{"compound": "Dy3Ga5O12", "space_group": "Ia-3d", "method": "r2SCANh", "ε∞": 3.70}
{"compound": "chalcopyrite CdSiAs2", "space_group": "I-42d", "method": "GGA-PBE", "ε∞": 14.3, "expt.": "electronic permittivity 11.6 (in the basal plane)"}
{"compound": "CsCl-type TlBr", "system": "structure relaxed with r2SCAN+D4", "method": "r²SCAN", "ε∞": 5.47, "expt.": "electronic permittivity 5.34 (290 K)"}
{"compound": "LiGaO2", "space_group": "Pna21", "method": "HSE", "ε∞": 2.98, "expt.": "electronic permittivity 2.99 (along a, spectroscopic ellipsometry)"}